Calculated properties

Within SCAN, MgCu2 (Fd-3m, no. 227) is found to have a G (polycrystalline average) of 44.0 GPa, an E (polycrystalline average) of 116 GPa, an isotropic Poisson ratio ν of 0.316, an elastic tensor component C11 of 150 GPa, an elastic tensor component C12 of 82.7 GPa and an elastic tensor component C13 of 82.7 GPa. As measured, it has a shear modulus of 36 GPa (Voigt average from measured stiffnesses), a C11 of 125 GPa and a C12 of 71.7 GPa.

amorphous Ge7Te55Se38 was studied in r2SCAN+rVV10, where its formation energy E_f equals 0.045 eV atom⁻¹.

chalcopyrite silver gallium disulfide (I-42d, no. 122) (structure from r2SCAN relaxation) was studied in G0W0@r2SCAN, where its theoretical minimum vertical gap between the valence and conduction bands equals 2.59 eV. In the lab, AgGaS2 (I-42d) shows a band gap of 2.7 eV (77 K, photoluminescence excitation).

Within evGW0, CaV2O6 (C2/m) (on the r2SCAN structure) is found to have a theoretical minimum vertical gap between the valence and conduction bands of 5.52 eV.

Within r2SCAN with HSE06 band edges, Sb on Ge's site in Mg2GeO4 (Fd-3m) (in the growth that favours it most) is found to have an energy of defect formation with the Fermi level at the gap centre of 0.34 eV.

Se_P in boron subphosphide (R-3m, no. 166) was studied in HSE06 hybrid DFT, where its ε(+/0) − Ev equals 2.12 eV, its Ec − ε(+/0) equals 1.09 eV, its ε(0/-) − Ev equals 3.09 eV and its Ec − ε(0/-) equals 0.12 eV.

Cu_i in periclase (magnesium monoxide) was studied in HSE06 hybrid DFT (remark: further charges may be stable), where its zero-phonon line (ZPL) for electron capture at q = +2 equals 5.54 eV, its structural relaxation energy after a defect of charge +2 captures an electron equals 1.36 eV, its avg. phonon energy (e⁻ capture at q = +2) equals 75 meV, its classical barrier for electron capture by multiphonon emission at a center of charge +2 equals 3.22 eV, its emission maximum assuming radiative electron capture by a center of charge +2 equals 4.18 eV and its PL band width W(300 K) for electron capture by the +2 state equals 0.80 eV.

V3IrPt2 (P4/mmm, no. 123) was studied in r2SCAN meta-GGA (remark: The state that began with all its spins parallel has lost its moments, and lies 20 meV per spin above this order in r2SCAN, which is far less than parallel spins do in the model. So its spins don't follow the model, and none of these values can be relied on), where its Weiss constant θ equals -648 K and its lowest magnon velocity equals 44 km/s.

ZnAl2S4(100) [Fd-3m] with a ZrC(100) [Fm-3m] overlayer was studied in r2SCAN+rVV10 with HSE06 band edges (remark: this method failed a lab check: a barrier's change between two metals on one substrate), where its n-type barrier height equals 1.26 eV and its p-type barrier height equals 2.15 eV.

Within r2SCAN meta-GGA, MgAgAu2Zn2 (P-3m1, no. 164) is found to have an electric field gradient Vzz at Au of 9.60 ×10²¹ V/m², a quadrupole asymmetry parameter for gold of 0.00, a magnitude of e²qQ/h at the Au site of 127 MHz and a highest NQR transition frequency for Au of 63.5 MHz.

MAX-phase Ti2GeC was studied in r2SCAN0, where its formation energy per atom equals -0.89 eV atom⁻¹.

C9H9Br2CuN2 (C2/m, no. 12) was studied in r2SCAN+rVV10 shifted to the HSE06 gap, where its α at 589 nm (direct transitions only) equals 9.4 per μm.

Ni on Hf's site in KAgHfTe2Se (P21/m) was studied in HSE06 hybrid DFT (remark: further charges may be stable), where its ε(-/2-) − Ev equals 0.18 eV and its Ec − ε(-/2-) equals 0.44 eV.

Mg8IrPt2 (C2/m, no. 12) was studied in r2SCAN meta-GGA, where its electric field gradient Vzz at Ir equals -9.12 ×10²¹ V/m², its quadrupole asymmetry parameter for iridium equals 0.11, its magnitude of e²qQ/h at the Ir site equals 180 MHz, its highest NQR transition frequency for Ir equals 90.2 MHz, its electric field gradient Vzz at Pt equals 7.05 ×10²¹ V/m² and its quadrupole asymmetry parameter for platinum equals 0.84.

Within r2SCAN meta-GGA, Au2B2SeS3 (C2) is found to have a magnitude of e²qQ/h at the B site of 0.287 MHz.

C_O in Hf3O3N2 (Cm, no. 8) (2a position (0.17, 0, 0.87), optimal growth conditions for forming this defect) was studied in r2SCAN with HSE06 band edges (remark: further charges may be stable), where its formation energy (charge +3, Fermi level at VBM) equals -0.32 eV, its formation energy (charge +2, Fermi level at VBM) equals 0.67 eV, its formation energy (charge +1, Fermi level at VBM) equals 2.41 eV, its formation energy (charge 0, Fermi level at VBM) equals 4.62 eV, its formation energy (charge -1, Fermi level at VBM) equals 5.78 eV and its formation energy (charge -2, Fermi level at VBM) equals 7.25 eV.

Within r2SCAN + spin-orbit coupling, Cr5Fe (Cmmm, no. 65) is found to have a MAE density of 0.048 MJ/m³, a MAE of 0.0045 meV per magnetic atom, a magnetocrystalline anisotropy field μ₀H_A of 0.38 T, a magnetic hardness parameter κ of 0.79 and a theoretical limit of the magnetic energy product (BH)_max of 19 kJ/m³.

Conduction-band electrons in Sr3AlHO4 (I4/mcm, no. 140) was studied in HSE06 + spin-orbit coupling, where its maximum PF/τ at 300 K equals 38 ×10¹⁰ W/(m K² s), its maximum PF/τ at 600 K equals 66 ×10¹⁰ W/(m K² s) and its maximum PF/τ at 900 K equals 80 ×10¹⁰ W/(m K² s).

Within r2SCAN+rVV10 with HSE06 band edges, Ti_Mo in molybdenite (moly disulfide) (P6_3/mmc, no. 194) is found to have an ε(-/2-) − Ev of 0.81 eV and an Ec − ε(-/2-) of 0.67 eV.

Within r2SCAN + spin-orbit coupling, C14H16N2O8Zn (P-1, no. 2) is found to have a Seebeck coefficient S of the undoped material in its most conductive direction at 900 K of 932 μV K⁻¹, a Seebeck coefficient S of the undoped material at 900 K along the axis of second-highest conductivity of -1115 μV K⁻¹ and an undoped Seebeck coefficient along the third-best conducting direction at 900 K of 376 μV K⁻¹.

Within r2SCAN meta-GGA, In3Al (P4/mmm, no. 123) is found to have an energy above the ground-state hull of 122 meV per atom.

Within r2SCAN + spin-orbit coupling, indium(II) telluride (R3m, no. 160) (remark: The undoped crystal's own electrons and holes change the coefficient by 10 μV/K or more up to 10¹⁸ per cm³ at 900 K, and the second set's often at heavier doping and lower temperature too. Those values hang on the gap, and on giving electrons and holes the same relaxation time. r2SCAN usually makes a gap too narrow. HSE06 gives these bands a gap of 0.90 eV) is found to have a 300 K conductivity-to-relaxation-time ratio (undoped) of 6.9e-06 ×10¹⁸ per Ω m s.

Within r2SCAN meta-GGA, La3Pt2Sn4 (C2/m, no. 12) is found to have an electric field gradient Vzz at Pt of 27.9 ×10²¹ V/m² and a quadrupole asymmetry parameter for platinum of 0.30.

Within r2SCAN meta-GGA, SrHgOSe (P6_3mc, no. 186) is found to have an electric field gradient Vzz at Hg of -20.8 ×10²¹ V/m² and a quadrupole asymmetry parameter for mercury of 0.00.